V2SiGeO4 (R-3m, #166), m/n superlattice, m = 1, n = 1
functional: DFT (r2SCAN)
E_form: -1.8 eV per atom

AuCu2S2 (I4/mmm)
functional: MS0
density of states within about 0.4 eV of the Fermi energy: 0.198 states/eV per atom

V2Ru3Ir3 (R-3m), 1 + 1 superlattice
functional: MACE-MPA-0 (machine-learned potential)
bulk modulus B: 308 GPa

VZrTe4 (P-3m1, #164), m/n superlattice, m = 2, n = 2
functional: BEEF-vdW
atomic volume: 29 Å3/atom

MoNbS4 (R-3m, #166), m/n superlattice, m = 2, n = 2
functional: r2SCAN+D3(BJ)
atomic volume: 19 Å3/atom

SnPb2MgSe2S2 (Cm, #8), m/n superlattice, m = 1, n = 1
functional: DFT (LDA)
remark: doubtful: it includes the strain energy of another functional's geometry
E_form: -0.8 eV per atom

AuPdVTa5 (Pm, #6), m/n superlattice, m = 2, n = 2
functional: DFT (PBEsol)
net magnetization: 0.1 Bohr magnetons per atom

Pt3Fe3NbTi (Pmmm, #47), m/n superlattice, m = 2, n = 2
functional: MACE-MPA-0 (machine-learned potential)
E_form: -0.5 eV per atom

NaLaNiCuAs2 (P-6m2), 2 + 2 superlattice
functional: hybrid DFT (HSE06)
E_form: -0.7 eV per atom

SnSeS (I212121), 1 + 1 superlattice
functional: hybrid DFT (HSE06)
remark: doubtful: two programs disagree under PBEsol
atomic volume: 32 Å3/atom

InScTe2 (P-6m2, #187), m/n superlattice, m = 2, n = 2
functional: PET-OMat-S (machine-learned potential)
atomic volume: 32 Å3/atom

PbInTi4 (Amm2, #38), m/n superlattice, m = 1, n = 1
functional: hybrid DFT (HSE06)
remark: doubtful: it includes the strain energy of another functional's geometry
E_form: -0.1 eV per atom

Pt2Ag3Ti3 (R-3m, #166), m/n superlattice, m = 1, n = 1
functional: PET-MAD-S 1.6 (machine-learned potential)
E_form: -0.3 eV per atom

VTaTi2N2 (P4mm, #99)
functional: DFT (r2SCAN)
density of states within about 0.4 eV of the Fermi energy: 0.498 states/eV per atom

MoCr5Al2 (P-4m2)
functional: DFT (r2SCAN)
atomic volume: 12 Å3/atom

Bi2Sn4RbCs3Sb2 (Cm, #8), m/n superlattice, m = 1, n = 1
functional: DFT (r2SCAN)
atomic volume: 42 Å3/atom

indium(I) chloride (Fm-3m, #225)
functional: DFT (LDA)
atomic volume: 29 Å3/atom
experiment: InCl (P213): volume = 29.56 Å³/atom (diffraction)

O1-lithium titanium disulfide
functional: SevenNet-l3i5 (machine-learned potential)
atomic volume: 16 Å3/atom
experiment: volume = 16.03 Å³/atom (diffraction)

Ti2Pt3 (Cmcm)
functional: vdW-DF-cx
density of states within about 0.4 eV of the Fermi energy: 0.696 states/eV per atom

Sn3In3Ni4 (P2/m, #10), m/n superlattice, m = 1, n = 1
functional: SG4
atomic volume: 18 Å3/atom

AlGaSeS, nanosheet, parallel-stacked bilayer, Se on top of S
functional: HSE06+D3
lattice parameter a: 3.662 angstrom
average nearest-neighbor distance: 2.385 angstrom
thickness between the outermost atoms: 13.31 angstrom
spacing d between monolayer centers in the bilayer: 8.626 angstrom

ZnSiSbAs (Pc), 2 + 2 superlattice
functional: DFT (r2SCAN)
E_form: -0.1 eV per atom

CoFeC (P2_12_12, #18), m/n superlattice, m = 2, n = 2
functional: DFT (PBEsol)
E_form: 0.0 eV per atom

PtPdSi (P4/mmm, #123), m/n superlattice, m = 2, n = 2
functional: DFT (PBEsol)
E_form: -0.7 eV per atom

Fe4Al3Si (P4/mmm)
functional: MGGAC
net magnetization: 0.2 Bohr magnetons per atom

Sc2AsS (R-3m, #166)
functional: PET-OMat-S (machine-learned potential)
atomic volume: 19 Å3/atom

KNaNb2O6 (P4mm), 1 + 1 superlattice
functional: DFT (r2SCAN)
calculated VBM–CBM gap: 1.9 eV

TaLiO2 (P6_3/mmc, #194)
functional: TASK
harmonic mean of the directional hole effective masses: 0.660 m₀

Bi2AlSr (P4/mmm, #123)
functional: r2SCAN+D4
atomic volume: 29 Å3/atom

BiPdRhLaAs (P4/nmm, #129)
functional: mTASK
density of states within about 0.4 eV of the Fermi energy: 0.361 states/eV per atom

Hf2ZrSnS7Te (Cm), 1 + 1 superlattice
functional: DFT (LDA)
calculated VBM–CBM gap: 0.0 eV

Zr2NbVC2N2 (P2/m), 2 + 2 superlattice
functional: HSE03+SOC
calculated VBM–CBM gap: 0.0 eV